DFT results

compound & symmetry & system & functional & remark & result & lab value \\
\hline
Al2PSb & R3m, rhombohedral & ε_biax = -1% in the (10-10) plane & PET-OMAD-S (machine-learned potential) & without LO-TO splitting & top zone-centre optical mode 419 cm-1 & - \\
FeMg2TaO6 & Fm-3m & - & DFT-LDA & doubtful: it includes the strain energy of another functional's geometry & ΔH_f -2.43 eV per atom & - \\
AlBN2 & R3m, rhombohedral & biaxially strained by +2% in the (0001) plane, cell otherwise fixed & DFT (PBE) & doubtful & directional harmonic mean hole mass ⟨1/m_h*⟩⁻¹ 0.656 m_0 & - \\
trigonal Mg3Sb2 & - & - & PW91 & - & min. optical phonon freq. at Γ (imag. as negative) 69.85 cm-1 & - \\
TiSiO4 & P63mc & - & MS2 & - & conduction-band effective mass 2.98 m_0 & - \\
Ti4IrCo6Ge6 & Im-3m & - & DFT (PBE) & - & lattice parameter a 7.734 Å & - \\
calcium tungsten oxide (Ca3WO6) & R-3, rhombohedral & ε_biax = -2% in the (0001) plane & DFT-LDA & - & calculated smallest valence-to-conduction band gap at the same k-point 3.310 eV & - \\
SbAgSn2Al2 & P-6m2, hexagonal & at 3 GPa & LAK & doubtful & N(E) within ~0.2 eV of E_F 0.335 states/eV per atom & - \\
kyanite (Al2SiO5) & P-1 & - & r2SCAN meta-GGA & - & lattice parameter a 5.568 Å; lattice parameter b 7.123 Å; lattice constant c 7.850 Å; density ρ 3.671 g/cm³; average nearest-neighbor distance 1.717 Å; shortest Si nearest-neighbour distance 1.623 Å & a = 7.12, b = 7.848, c = 5.574 Å (single crystal, single-crystal X-ray diffraction, on the paper's own axes), density 3.6 g/cm³ (kyanite) \\
lead mercury telluride (PbHgTe2) & R-3m, rhombohedral & - & DFT (PBEsol) & - & ΔH_f -0.18 eV per atom & - \\
AuTlH4 & Cmmm & - & rev-vdW-DF2 & - & density ρ 8.467 g/cm³; average nearest-neighbor distance 1.873 Å; lattice parameter a 6.922 Å; lattice constant c 3.192 Å; Tl-site bond length averaged over the 2 nearest neighbours 2.455 Å & - \\
wurtzite MgO & P63mc & at 4.5 GPa & HSE06@PBE & - & calculated band gap 5.19 eV & MgO (rock salt, Fm-3m) at ambient pressure: band gap 7.7 eV \\
Au2P3 & C2/m & at 1.5 GPa & DFT-LDA & - & average volume per atom 17.9 Å^3/atom & Au2P3 (C2/m) at ambient pressure: volume 18.77 Å³/atom (diffraction) \\
chromium fluoride (CrF2) & P2_1/c, monoclinic & ε_biax = -1.2% in the (100) plane & CHGNet 0.3.0+D3(BJ) (machine-learned potential) & - & E_strained − E_unstrained 0.675 meV/atom; ⟨σ_∥⟩ (tension positive) -0.563 GPa & - \\
gallium aluminum nitride (GaAlN2) & P3m1, trigonal & in the unit cell of InAlN2 & PBEsol0 & - & calculated smallest valence-to-conduction band gap at the same k-point 3.388 eV & - \\
GeSb2SeTe3 & - & isolated sheet, uniaxially strained by -1% along a shortest lattice vector & DFT (PBE) & doubtful & electron affinity (EA) 4.62 eV & - \\
Al3P2As & Imm2 & - & MACE-MPA-0 (machine-learned potential) & - & Voigt–Reuss–Hill shear modulus 42.36 GPa; aggregate Young's modulus Y (VRH) 110.4 GPa; ν_H 0.303; empirically predicted hardness H_V 6.396 GPa; isotropic aggregate V_P 7.314 km/s; isotropic aggregate V_S 3.887 km/s & - \\
holmium ruthenium germanide (HoRu2Ge2) & I4/mmm, tetragonal & - & r2SCAN meta-GGA & - & N(E) within ~0.2 eV of E_F 1.290 states/eV per atom; spin polarisation in the vicinity of the Fermi level -62.45 %; highest spin magnetic moment among all atomic sites 3.635 μB & ordered moment 6.6 μB (for Ho) \\
BaCaF2I2 & R3m & - & SevenNet-l3i5 (machine-learned potential) & - & ΔH_f -2.76 eV per atom & - \\
Pb3SeTe2 & P-3m1 & at 1 GPa & HSE06@PBE & - & calculated smallest valence-to-conduction band gap at the same k-point 0.953 eV & - \\
Al2SeS & - & isolated sheet & DFT (PBE) & - & conduction-band effective mass 0.54 m_0 & - \\
MnFe2Pt2Co7 intermetallic & Pmm2, orthorhombic & - & DFT (PBE) & - & maximum first-shell bond length around platinum 2.773 Å & - \\
copper aluminum germanide (Cu6AlGe) & Pmm2, orthorhombic & - & optB88-vdW & - & ΔH_f -0.08 eV per atom & - \\
GeHf5N8 & Pm, monoclinic & - & optB88-vdW & doubtful & conduction-band effective mass 0.44 m_0 & - \\